[r2SCAN meta-GGA] HfTiCo2Sb2 [Pm]: average Bader volume of Hf = 14.2 Å3, average Bader volume of Ti = 11.0 Å3, average Bader volume of Co = 15.6 Å3, average Bader volume of Sb = 24.4 Å3
[r2SCAN meta-GGA] beta-AlGaO3: electric field gradient Vzz at Ga = -3.60 ×10²¹ V/m², (Vxx − Vyy)/Vzz at the Ga site = 0.62, abs(CQ) for Ga = 14.9 MHz, highest Ga NQR frequency = 7.91 MHz, electric field gradient Vzz at Al = 1.08 ×10²¹ V/m², (Vxx − Vyy)/Vzz at the Al site = 0.41
[r2SCAN meta-GGA] Ti3RhIr2 [Cmmm]: elastic constant C11 = 321 GPa, elastic constant C12 = 202 GPa, elastic constant C13 = 176 GPa, elastic constant C22 = 322 GPa, elastic constant C23 = 175 GPa, elastic constant C33 = 337 GPa
[r2SCAN meta-GGA] AsS3Se2Th6 [C2/m]: average Th Bader charge = 1.73 e, average As Bader charge = -1.89 e, average Se Bader charge = -1.57 e, average S Bader charge = -1.78 e
[r2SCAN meta-GGA] GdAuAs2 [Pnma]: DOS at EF with SOC = 0.11 per eV per atom
[r2SCAN meta-GGA] AcAgF8Hg2 [I-4m2]: occupation n_5f per Ac atom = 0.4, VBM-referenced center of mass of the occupied Ac 5f partial DOS = -3.91 eV, occupation n_2p per F atom = 5.6, VBM-referenced center of mass of the occupied F 2p partial DOS = -3.58 eV
[r2SCAN meta-GGA] Ru3Sc2Si [P6_3/mmc]: perceptual lightness L* = 82, a* (CIELAB colour) = -1, b* = 0.00, colour coordinate C* (CIELAB) = 1
[r2SCAN meta-GGA] ScPtZn2 [Fm-3m]: unscreened Drude plasma frequency ħω_p = 5.36 eV, lowest plasmon energy = 15.02 eV, solar absorptance of an opaque sample = 46 %, luminous transmittance of a 10 nm thick film = 27 %, mean ε2 over 800–2500 nm (interband only, no Drude term) = 10
[r²SCAN+rVV10] (NH4)2PaF7 [P21/c]: elastic constant C46 = 1.0 GPa
[HSE06 hybrid DFT] AcHSn [Cmcm]: calculated energy gap = 0.00 eV
[r²SCAN+rVV10] PaSBr3 [C2/m]: average Pa Bader charge = 2.38 e, average S Bader charge = -0.83 e, average Br Bader charge = -0.52 e
[r²SCAN+rVV10] AlKS2 [C2/c]: electron effective mass along a direction 14° from the reciprocal axis c* = 0.29 m₀, me* (14° from [100]) = 0.37 m₀, me* along b = 0.40 m₀
[HSE06 hybrid DFT] quadruple perovskite Cu3Mn4O12Y: calculated spin-resolved band gap (one channel) = 3.32 eV
[r²SCAN+rVV10] NbF5 [Pmc21]: E above hull = 28 meV atom⁻¹, E_coh = 5.20 eV per atom, calculated density = 3.20 g/cc [measured: NbF5 (monoclinic, C2/m): density = 3.54 g/cm³ (single crystal)]
[r2SCAN meta-GGA] CoMgZn11 [C2/m]: abs(CQ) for Co = 14.2 MHz, highest Co NQR frequency = 2.84 MHz
[r2SCAN meta-GGA] GaMg2Pd2Sc [Pmc2_1]: V/N = 18.0 A^3/atom
[r2SCAN meta-GGA] Ga7Mg3Pd2 [C2/c]: Pd 4d contribution to N(EF) in states per eV per Pd atom = 0.14, Ga 4s contribution to N(EF) in states per eV per Ga atom = 0.065, Ga 4p contribution to N(EF) in states per eV per Ga atom = 0.28
[r²SCAN+rVV10] C12H12CoN4O4 [C2/c] (remark: elastically unstable): elastic constant C44 = 12.2 GPa, elastic constant C55 = 10.3 GPa, elastic constant C66 = 2.6 GPa, elastic constant C15 = -3.5 GPa, elastic constant C25 = -6.4 GPa, elastic constant C35 = -1.7 GPa
[r²SCAN+rVV10] BaSr2Bi2 [P-3m1]: electron density-of-states effective mass = 1.4 m₀, electron effective density of states (Nc) at 300 K = 4.1e+19 cm^-3, energy of the next conduction band above the lowest one = 0.60 eV, hole mass = 0.67 m₀, valence band DOS mass = 1.6 m₀, effective valence band density of states (300 K) = 4.9e+19 cm^-3
[r2SCAN meta-GGA] Sc6Cu5Au [Cmmm]: occupation n_3d per Sc atom = 1.9, occupied Sc 3d band center relative to the Fermi level = -1.94 eV, occupation n_3d per Cu atom = 9.7, occupied Cu 3d band center relative to the Fermi level = -3.31 eV, occupation n_5d per Au atom = 9.5, occupied Au 5d band center relative to the Fermi level = -5.55 eV
[r²SCAN shifted to the HSE06 gap] cubic langbeinite Cd2O12Rb2S3: long-wavelength limit of the optical refractive index n∞ = 1.61, electronic dielectric constant = 2.59, refractive index n (λ = 589 nm) = 1.62, Abbe value = 74, absorption threshold for vertical transitions at α = 1 μm⁻¹ = 6.82 eV, calculated E_onset − Eg = 0.83 eV [measured: refractive index = 1.59 (powder, at 589 nm, grain immersion)]
[r²SCAN+rVV10] ordered In0.5Al0.5Se [I4/mcm]: average In Bader charge = 0.57 e, average Al Bader charge = 2.23 e, average Se Bader charge = -1.40 e
[r²SCAN+rVV10] AsBiCa2Zn [P2_1/m]: elastic constant C46 = 0.6 GPa
[HSE06 hybrid DFT] BaCoO5Ru [P-1]: calculated energy gap = 1.68 eV